DFT results

compound & symmetry & system & expt. & theory & remark & result \\
\hline
Pb2ZnSn3Se6 & C2/m & - & - & r2SCAN meta-GGA & - & average Zn-site bond length (6 nearest neighbors) 2.818 Å \\
ordered Sc$_{0.5}$In$_{0.5}$N & R-3m, no. 166 & at 4 GPa & - & GGA-PBEsol & - & lowest zone-centre optic mode frequency (negative when imaginary) 141.5 1/cm; direction-averaged lattice contribution to the thermal conductivity at 300 K 14.46 W/m·K; in-plane (⊥ c) lattice thermal conductivity at 300 K 15.14 W/m·K; κ$_{L}$ along the c axis at 300 K 13.09 W/m·K; isotropic average of the lattice thermal conductivity tensor at 300 K in the absence of isotopic disorder 14.47 W/m·K \\
HfTiNbSn & P4mm, no. 99 & - & - & rVV10 & - & density of states within about 0.2 eV of the Fermi energy 0.734 states/eV per atom; Fermi-surface average of v$_{F}$ 3.638 10⁵ m/s \\
LaAu$_{2}$Zn$_{3}$ & P6/mmm, no. 191 & - & - & GGA-PBEsol & - & bulk resistivity at room temperature 30.1 μΩ·cm \\
rock-salt ScP & Fm-3m & - & - & DFT-LDA & - & highest zone-center phonon frequency of the computed cell 341.9 1/cm \\
Ta$_{3}$TiW$_{4}$ & Cmmm, no. 65 & - & - & r2SCAN+D3(BJ)-ATM & - & density of states within about 0.2 eV of the Fermi energy 0.985 states/eV per atom \\
TiNbCu & P4/nmm, no. 129 & - & - & r2SCAN meta-GGA & - & bulk resistivity at room temperature 27.4 μΩ·cm \\
RuPdNi2Ge2 & P4mm & - & - & r2SCAN meta-GGA & - & bulk resistivity × MFP, c direction 19.67 10⁻¹⁶ Ω m² \\
tetragonal GeS2 & I-42d & - & volume = 22.88 Å³/atom (diffraction) & r2SCAN+D3(BJ) & - & mean atomic volume 23.2 Å3/atom \\
CsKCdS2 & P3m1 & - & - & HSE06 hybrid DFT & - & calculated bandgap energy 1.50 eV \\
Ag$_{2}$BC$_{2}$ & I4/mmm, no. 139 & on the lattice of Mg2BC2 & - & r2SCAN meta-GGA & without LO-TO splitting & highest-frequency Γ mode without LO–TO splitting 1577 1/cm \\
Zn5AgSi & P4/mmm & - & - & GGA-PBEsol & - & mean atomic volume 15.4 Å3/atom \\
ordered InBr$_{2.5}$Cl$_{0.5}$ & P1, no. 1 & - & - & r2SCAN+D4 & - & mean high-frequency relative permittivity 3.617; n$_{avg}$ (long-wavelength limit, mean over directions) 1.902 \\
Rb$_{2}$CrF$_{5}$ & P4/mmm, no. 123 & - & - & DFT-LDA & - & calculated bandgap energy 1.35 eV \\
B19 TiPt & - & -1% biaxial strain in the (001) plane & unstrained TiPt (Pm-3m): volume = 16.26 Å³/atom (diffraction) & EAM (force field) & - & mean atomic volume 16.1 Å3/atom \\
Cr$_{4}$IrRh$_{3}$ & I4/mmm, no. 139 & - & - & r2SCAN meta-GGA & - & volumetric mass density 11.61 g/cm3; nearest-neighbor distance averaged over all atoms 2.610 Å; a 5.264 Å; cell length c 7.318 Å; mean Rh–neighbor distance (12 nearest neighbors) 2.617 Å; mean Ir–neighbor distance (12 nearest neighbors) 2.617 Å \\